HLE17 run on rhombohedral Al2B2P3Sb (11-20) surface (space group R3m), 9.1 Å film finished: IP = 6.17 eV
DFT (r2SCAN) run on orthorhombic LiVF4 (010) surface (space group Cmmm), 10.0 Å film finished: highest spin moment of any atom = 1.874 Bohr magnetons
r²SCAN+rVV10 run on orthorhombic Sc2CoAs (010) surface (space group Amm2), 10.7 Å film (remark: doubtful: it includes the strain energy of another functional's geometry) finished: specific surface energy = 1.55 J m-2
TM run on triclinic BaAg2SnSe3Te (space group P1), In dopant on a Sn site (In_Sn), 1 in 4 finished: calculated widest band gap in the vicinity of the Fermi level = 0.324 eV, calculated occupied-unoccupied gap = 0.000 eV
DFT (r2SCAN) run on CoNi3Mn4 (space group Im-3m) finished: density of electronic states g(E) within roughly 0.4 eV on either side of the Fermi level = 0.270 states/eV per atom, spin polarization P close to the Fermi level = 12.11 %, highest spin moment of any atom = 3.687 Bohr magnetons
HSEsol run on Hg3S2Te (space group Cc), (010) surface, 6.5 Å film finished: calculated E_g (direct) = 1.624 eV
PET-OMat-S (machine-learned potential) run on tetragonal Pd3AuZn4 (space group P4/mmm), Hg dopant on an Au site (Hg_Au), 1 in 4 finished: ΔE_sub = 0.83 eV
AM05 run on monoclinic MgHg2Te3 (space group Cm), I dopant on a Te site (I_Te) (next to 2 Hg and 2 Mg), 1 in 18 finished: calculated widest band gap in the vicinity of the Fermi level = 0.564 eV, calculated occupied-unoccupied gap = 0.000 eV
HSEsol run on tetragonal ZrCr2Al4 (space group I4/mmm) finished: density of electronic states g(E) within roughly 0.4 eV on either side of the Fermi level = 0.447 states/eV per atom
optB88-vdW run on monoclinic SrCa2Cu9 (100) surface (space group C2/m), 8.4 Å film (remark: doubtful: it includes the strain energy of another functional's geometry) finished: specific surface energy = 1.24 J m-2
DFT (PBEsol) run on HfLiAu3Hg (space group Cm) finished: volume = 17.7 Å³/atom
SevenNet-l3i5 (machine-learned potential) run on monoclinic Rb2In2Se3S (space group Pm) finished: volume = 28.8 Å³/atom
rev-vdW-DF2 run on tetragonal YScN2 (001) surface (space group I4_1/amd), 7.0 Å film (remark: doubtful: it includes the strain energy of another functional's geometry) finished: specific surface energy = 1.28 J m-2
hybrid DFT (HSE06) run on Ag3Sn4 (space group C2/m), (001) surface, 11.1 Å film finished: work function = 4.13 eV
AM05 run on antiperovskite Co4N finished: density of electronic states g(E) within roughly 0.4 eV on either side of the Fermi level = 1.171 states/eV per atom, spin polarization P close to the Fermi level = -73.06 %, highest spin moment of any atom = 1.825 Bohr magnetons [lab value: Co4N (Pm-3m): ordered moment = 1.75 μB (film, for Co, 17 K, polarised neutron reflectivity at 0.5 T)]
DFT (PBEsol) run on hexagonal BaY3Ru (space group P6_3/mmc), neutral Y monovacancy (V_Y), 30-atom cell finished: density of electronic states g(E) within roughly 0.4 eV on either side of the Fermi level = 0.963 states/eV per atom
Stillinger-Weber (force field) run on monoclinic ordered HgSe0.75S0.25 (space group Cm) finished: volume = 27.3 Å³/atom
DFT (r2SCAN) run on Nb6WRh (space group Pm-3), Mn substituting for W, 1 in 4 finished: density of electronic states g(E) within roughly 0.4 eV on either side of the Fermi level = 0.923 states/eV per atom
DFT (r2SCAN) run on CaCrO4 (space group Imma) finished: volume = 13.9 Å³/atom [lab value: CaCrO4 (I41/amd): volume = 13.89 Å³/atom (diffraction)]
HLE16 run on monoclinic Ba7Sb4O (010) surface (space group C2/m), 8.5 Å film finished: calculated E_g (direct) = 1.101 eV
PBEsol+SOC run on Heusler DyPd2Sn finished: magnetization M = 1.18 Bohr magnetons per atom
DFT (PBEsol) run on rhombohedral Sc4RhPt2Pd (space group R-3m), neutral Pt-on-Pd antisite defect (Pt_Pd), 32-atom cell finished: density of electronic states g(E) within roughly 0.4 eV on either side of the Fermi level = 0.621 states/eV per atom
DFT (r2SCAN) run on betaII-Li2MnSiO4, Bi dopant on a Mn site (Bi_Mn), 1 in 4 finished: total spin moment m_s of the cell = 16 Bohr magnetons, highest spin moment of any atom = 4.255 Bohr magnetons
DFT (PBEsol) run on Hf2TiSi2 (space group P4/mbm), neutral Si vacancy, 30-atom cell finished: density of electronic states g(E) within roughly 0.4 eV on either side of the Fermi level = 0.882 states/eV per atom